DFT results

With HSE06, we obtain for Al6PAs2Sb3 [Cm] a calculated band gap E_g of 1.6 eV.
Calculations on the (10-10) surface of Ge₂SiTi₃Zr₃ [P-62m] (12.1-Å-thick slab) with r²SCAN+SOC yield a calculated band gap E_g of 0.0 eV.
Calculations on the (101) surface of In₄Pt [P4/nbm] (8.5-Å-thick slab) with HSE06 yield a calculated band gap E_g of 0.0 eV.
With HSE06, we obtain for BaCuSnSb [Cmcm] a calculated band gap E_g of 0.0 eV.
Calculations on the (110) surface of Br₄CaRb₂ [C2/m] (8.2-Å-thick slab) with LDA yield a calculated band gap E_g of 3.9 eV.
With HSE06, we obtain for the (11-20) surface of BaNiO₃ [P6₃mc] (8.4-Å-thick slab) a calculated band gap E_g of 2.5 eV.
With LDA, we obtain for a (110)-oriented slab of AuCuHfIn (ca. 9 Å thick, outermost copper exchanged for silver) a calculated band gap E_g of 0.0 eV.
Calculations on the (010) surface of SrCuBiSe3 [P21/m] (8.2 Å film) with PBEsol yield a calculated band gap E_g of 1.1 eV.
Calculations on the (100) surface of CuO₆RuSr₂ [I4/m] (5.2-Å-thick slab) with PBEsol (remark: doubtful: the gap is so narrow that the bands may be crossed or inverted) yield a calculated band gap E_g of 0.1 eV.
Calculations on the (10-11) surface of NTi₂ [P-31m] (6.5-Å-thick slab) with r²SCAN yield a calculated band gap E_g of 0.0 eV.
In the lab, bulk AgAlSe2 (chalcopyrite, I-42d) shows a band gap of 2.55 eV. Calculations on the (10-10) surface of AgAlSe₂ [R-3m] (6.4-Å-thick slab) with HSE12 yield a calculated band gap E_g of 1.0 eV.
With HSE06, we obtain for the (001) surface of Cu₃P₂Y [C2/m] (12.7-Å-thick slab) a calculated band gap E_g of 0.0 eV.
With HSE06, we obtain for the (100) surface of AuLiS₂ [C2/m] (6.7-Å-thick slab) a calculated band gap E_g of 1.9 eV.
With GW (G0W0 from r²SCAN), we obtain for KNa₂P [Pmmn] a calculated band gap E_g of 1.0 eV.
Calculations on Ba₂Li₃N₄Nb [C2/c] with RS-DDH yield a calculated band gap E_g of 3.7 eV.
Calculations on C₂OSZr₈ [C2/m] with HSE06 yield a calculated band gap E_g of 0.0 eV.
With N12-SX, we obtain for a (100)-oriented slab of BaCuFS (ca. 8 Å thick, outermost fluorine exchanged for hydrogen) a calculated band gap E_g of 2.7 eV.
Calculations on SiGe7N16 [R-3] with HSE06 yield a calculated band gap E_g of 4.3 eV.
Calculations on Mg₅Zn [P-6m2] with LDA yield a calculated band gap E_g of 0.0 eV.
With PBEsol, we obtain for Sc3GeN [P4/mbm] a calculated band gap E_g of 0.0 eV.
With evGW@r²SCAN, we obtain for AlCa₂CrF₁₀ [P-1] a calculated band gap E_g of 9.9 eV.
Calculations on the (100) surface of AgAl [P4/mmm] (4.3-Å-thick slab) with r²SCAN+SOC yield a calculated band gap E_g of 0.0 eV.
With HISS+SOC, we obtain for the (100) surface of GeHgSe [P2₁/m] (7.9-Å-thick slab) a calculated band gap E_g of 0.9 eV.
Calculations on the (100) surface of Pd7Au5 [C2/m] (19.2 Å film) with r²SCAN yield a calculated band gap E_g of 0.0 eV.
With r²SCAN+SOC, we obtain for the (100) surface of CuAsSe [Pnma] (17.4 Å film) a calculated band gap E_g of 0.0 eV.
Calculations on a free-standing 2D crystal of Bi₂SSe₂ [R3m] (1L) with r²SCAN+rVV10 yield a calculated band gap E_g of 1.3 eV.
With HSE12s, we obtain for the (11-20) surface of CoCuSn₂ [P-6m2] (6.0-Å-thick slab) a calculated band gap E_g of 0.0 eV.
With rMS-RPBEl, we obtain for the (001) surface of CuPt₂ [Cmcm] (9.7-Å-thick slab) a calculated band gap E_g of 0.0 eV.
With vdW-DF-cx, we obtain for Ni₂PtSe₃Te₃ [R3] a calculated band gap E_g of 0.0 eV.
Calculations on FH₂K₃ [Immm] with HSE06 yield a calculated band gap E_g of 4.9 eV.
Experimentally, SnSSe (alloy, P-3m1) has a band gap of 1.59 eV (nanostructure, diffuse reflectance). With LDA, we obtain for a sheet of SnSSe [P63mc] (3 layers) a calculated band gap E_g of 0.4 eV.
With HSE06, we obtain for the (110) surface of FePd₃Ti₄ [P4/mmm] (6.0-Å-thick slab) a calculated band gap E_g of 0.0 eV.